crystal  space group  system  experiment  theory  remark  result
monoclinic YCl3  C2/m  -  -  rSCAN  -  hole mass (harmonic mean over directions) 1.485 m_e
2H graphite (C)  -  2D slab, thickness of 2 layers  C (graphene monolayer, P63/mmc): work function = 4.65 eV (monolayer, ultraviolet photoemission spectroscopy)  r²SCAN+rVV10  doubtful  work function 4.37 eV
chalcopyrite ZnGeAs2  I-42d  neutral O interstitial, 32-atom cell, from the pure elements  -  r²SCAN+D3(BJ)  doubtful: it includes the strain energy of another functional's geometry  defect formation energy -1.40 eV
Co2ZrSi2  I4/mmm  (100) surface, 5.6 Å film  -  DFT-PBEsol  -  work function 4.55 eV
MnP-type IrSi  Pnma  -  formation enthalpy = -128 kJ/mol (298 K)  PET-OMAD-S (machine-learned potential)  -  energy of formation -0.73 eV per atom
tetragonal MoTaN  P4/nmm  C replacing N (C(N)), 1 out of 8  -  DFT-r2SCAN  -  substitution energy 1.04 eV
1T-HfS2  P-3m1  Cl replacing S (Cl(S)), 5.56% Cl doping  undoped HfS2 (P-3m1): band gap = 1.96 eV  DFT (LDA)  -  theoretical widest gap near the Fermi level 0.863 eV; theoretical gap between filled and empty levels 0.000 eV
Cs4HfZrI12  R-3m  -  -  DFT-PBEsol  -  lattice constant a 8.159 Å; lattice constant c 39.89 Å
VMoN2  P-6m2  (11-20) surface, 4.2 Å film  -  DFT-PBEsol  -  surface energy 2.52 J/m²
W2MoO9  Cmmm  -  -  DFT-PBEsol  -  energy of formation -2.11 eV per atom
Hf2Ta2NbC5  C2/m  B substituting for C (next to 1 Hf, 2 Nb and 3 Ta), 1 in 15  -  PET-OMat-S (machine-learned potential)  -  substitution energy 0.11 eV
orthorhombic GaCuS2(1 0 0)  Pmn2_1  7.5-Å-thick slab  -  PW91  doubtful: it includes the strain energy of another functional's geometry  surface energy 0.35 J/m²
zinc-blende AlP  F-43m  -  band gap = 2.42 eV (zincblende, 300 K, indirect)  PBE0@PBE  -  theoretical widest gap near the Fermi level 2.947 eV; theoretical gap between filled and empty levels 2.947 eV
trigonal NbSiC2(11-20)  P3m1  4.8-Å-thick slab  -  DFT-PBE  -  density of states within about 0.2 eV of the Fermi level 0.354 states/eV per atom
monoclinic Mo2W5C7  Cm  neutral H interstitial (H(i)), 42-atom supercell, elemental reference states  -  DFT-PBE  -  defect formation energy 0.70 eV
matlockite PbFCl(1 0 0)  P4/nmm  10.0-Å-thick slab  -  LAK  -  electron affinity 2.43 eV
trigonal ZnI2O6  P3  2D slab, thickness of 2 layers  -  SevenNet-l3i5+D3(BJ) (machine-learned potential)  -  cleavage energy 0.89 J/m²
VF2  P42/mnm  -  a = 4.8, c = 3.24 Å (rutile, X-ray diffraction)  DFT-PBE  -  lattice constant a 4.829 Å; lattice constant c 3.286 Å
orthorhombic In3PSb2(0 1 0)  Imm2  6.7-Å-thick slab  -  revTPSS  -  ionization potential 4.79 eV
hexagonal Al5Ni2  P6_3/mmc  Co replacing Ni (Co(Ni)) (9-fold site), 1 out of 8  -  optB88-vdW  doubtful: it includes the strain energy of another functional's geometry  substitution energy -0.16 eV
hexagonal BiNa3(0001)  P6_3/mmc  9.6-Å-thick slab  -  DFT-PBE  -  electron affinity 2.68 eV
tetragonal PtBaSi3  I4mm  Ir replacing Pt (Ir(Pt)), 1 out of 5  -  DFT-PBEsol  -  density of states within about 0.4 eV of the Fermi level 0.318 states/eV per atom
trigonal PdNa2C2  P-3m1  -  -  DFT-PBEsol  -  volume 17.9 Å³ per atom
Sn5ZnO6  Pmm2  sheet, 1 layer  -  PBE+D3(BJ)  -  energy of formation -1.19 eV per atom
wurtzite GaN  P63mc  (10-10) surface, 8.4 Å film  bulk GaN (P63mc): band gap = 3.39 eV (300 K)  HSE06@PBE  -  theoretical band gap 2.65 eV
cubic AlNaCs2Cl6  Fm-3m  neutral Cl vacancy defect (Vac(Cl)), 30-atom supercell, elemental reference states  -  DFT-PBEsol  -  defect formation energy 3.99 eV
La2Al2I  P63/mmc  (11-20) surface, 6.5 Å film  -  r²SCAN+SOC  doubtful: it includes the strain energy of another functional's geometry  surface energy 0.93 J/m²
monoclinic Ag2As2S3Te3  Cm  -  -  DFT-PBE  -  energy of formation 0.04 eV per atom
rhombohedral OsNbLi2O6  R3  Pd replacing Li (Pd(Li)) (site 1 of 2), 1 out of 8  -  DFT (LDA)  doubtful  substitution energy 4.55 eV
monoclinic NiPtSiGe  P2_1  -  -  DFT-r2SCAN  -  density of states within about 0.4 eV of the Fermi level 0.313 states/eV per atom
GaMn  -  film, in (110) orientation,, film thickness ~9 Å, {100}-oriented with respect to the parent cubic axes, Sn in place of the outermost Ga  -  DFT (LDA)  -  mean distance to the nearest neighbour 2.542 Å; height between the outermost atoms 8.415 Å; distance from a replaced site to the nearest atom of the rest of the film 2.616 Å
TiPdSi2  Pmn21  Al substituting for Si (next to 4 Pd, 4 Si and 3 Ti), 1 in 16  -  DFT-PBEsol  -  substitution energy -0.51 eV